Computed values

Measurements on AlGeMn (P4/nmm) find a band gap of 0 eV (metallic, no gap).
Task: estimate the HISS result for orthorhombic AlGeMn in Pmmn (up-down-up-down spin configuration).
Answer: calculated band gap 0.00 eV

Q: What does GGA-PBEsol give for orthorhombic Cu4Fr3Rb in Pmmm (-0.5% (001) biaxial strain)?
A: The calculated band gap is 0.00 eV.

Q: What does evGW0@r²SCAN give for trigonal Hf2S7SeSn2 in P3m1?
A: The calculated minimum direct band gap is 2.289 eV.

Q: What does PBEsol+DMFT give for tetragonal PdScSn2 in P4/nmm?
A: The highest long-lived on-site d-electron moment in the paramagnetic (PM) phase is 0.017 Bohr magnetons, the instantaneous d-shell moment (maximum over sites) is 0.700 Bohr magnetons and the ratio of the quasiparticle effective mass to the band mass is 1.006.

Q: What does r²SCAN give for rhombohedral Nb3Ru4Zn in R-3m?
A: The crystallographic density D_x is 10.27 g/cm3, the average nearest-neighbor distance is 2.662 angstrom, the unit cell dimension a is 4.400 angstrom, the c lattice constant is 21.66 angstrom and the first-shell ⟨d⟩ at the Nb site is 2.837 angstrom.

Q: What does DSH give for monoclinic benzene (C6H6)?
A: The calculated minimum direct band gap is 7.233 eV.

Task: estimate the AM05 result for Ga2Al2NP3 in P3m1.
Answer: calculated band gap 0.15 eV

Q: What does r²SCAN give for trigonal C2Pb2Ta3Ti in P3m1?
A: The enthalpy of formation is -0.38 eV atom⁻¹.

Task: estimate the PET-OMat-S (machine-learned potential) result for cubic F6SrV in Fm-3m.
Answer: VRH shear modulus G 18.20 GPa, E_VRH 48.58 GPa, elastic modulus C11 124.9 GPa, elastic modulus C12 11.00 GPa, elastic modulus C44 6.33 GPa and VRH Poisson's ratio 0.335

Task: estimate the r²SCAN result for tetragonal Pd2Ta3 in I4/mmm (+1.5% (100) biaxial strain) (remark: doubtful).
Answer: elastic strain energy 3.020 meV atom⁻¹

Q: What does BLYP give for tetragonal N3Ti2Zr in I4/mmm (-1.5% uniaxial strain parallel to [110])?
A: The calculated band gap is 0.00 eV.

Task: estimate the r²SCAN result for orthorhombic PtRuV2 in Cmmm.
Answer: D(E) averaged from about 0.4 eV below to about 0.4 eV above E_F 0.753 states/eV per atom